Computed values

| compound | space group | case | experiment | method | remark | result |
|---|---|---|---|---|---|---|
| Sc3PtZn3Si2 | P31m | neutral Xe_i defect, calculated in a cell of 27 atoms | - | r2SCAN | - | maximum host-atom displacement 2.327 Å |
| cubic antiperovskite Ca3GeO | Pm-3m | Se substituting for O, 1 in 8 | - | OFR2 | doubtful: it includes the strain energy of another functional's geometry | energy of substitution 5.11 eV |
| Al2Ga2NPAs2 | C2 | - | - | PET-MAD-S 1.6 (machine-learned potential) | - | atomic volume 18.6 A^3/atom |
| Ga8N3P3Sb2 | Cm | - | - | r2SCAN | - | E_form -0.16 eV per atom |
| CrGa2AlO6 | R3 | Ni_Cr defect, 1 of 4 replaced | - | r2SCAN | - | calculated largest energy gap near the Fermi level 2.609 eV; calculated electronic gap between occupied and empty levels 0.000 eV |
| silicon | - | - | volume = 20.02 Å³/atom (298 K, diffraction) | N12 | - | atomic volume 19.3 A^3/atom |
| In3Al4AsSb6 | R3m | - | - | PBEsol0 | - | calculated largest energy gap near the Fermi level 0.938 eV; calculated electronic gap between occupied and empty levels 0.938 eV |
| (110) CdSn4Se5 surface | I4/mmm | 11.8 Å slab | - | PBEsol | - | VBM depth below vacuum 4.06 eV |
| Ti2V3C4 | C2/m | (001) surface, 6.3 Å film | - | PET-OMAD-S (machine-learned potential) | - | E_surf 2.16 J/m^2 |
| CaPtAuAl2 | P4/nmm | (100) surface, 4.3 Å film | - | HSE06 | - | WF 3.24 eV |
| YNiIn2 | Cmcm | - | - | PBEsol | - | E_form -0.51 eV per atom |
| Ca2HgBr6 | C2/m | 2D sheet, 2 ML | - | r²SCAN+D3(BJ)-ATM | - | E_vac − E_CBM 4.85 eV |
| (101) rutile vanadium dioxide surface | P42/mnm | 7.2 Å slab | - | PBEsol | - | DOS within ~0.2 eV of EF 0.322 states/eV per atom; spin polarization around the Fermi energy 75.21 %; largest atomic spin magnetic moment 1.313 μ_B |
| (11-20) CaSn2Te3 surface | P-3m1 | 6.7 Å slab | - | r2SCAN | - | E_surf 0.51 J/m^2 |
| NbV2 | P63/mmc | Mo_V defect (6-fold site), 4.17% Mo doping | - | r2SCAN | - | DOS within ~0.4 eV of EF 0.932 states/eV per atom |
| (001) TiIrGe surface | Pnma | 11.0 Å slab | - | r2SCAN | - | WF 4.26 eV |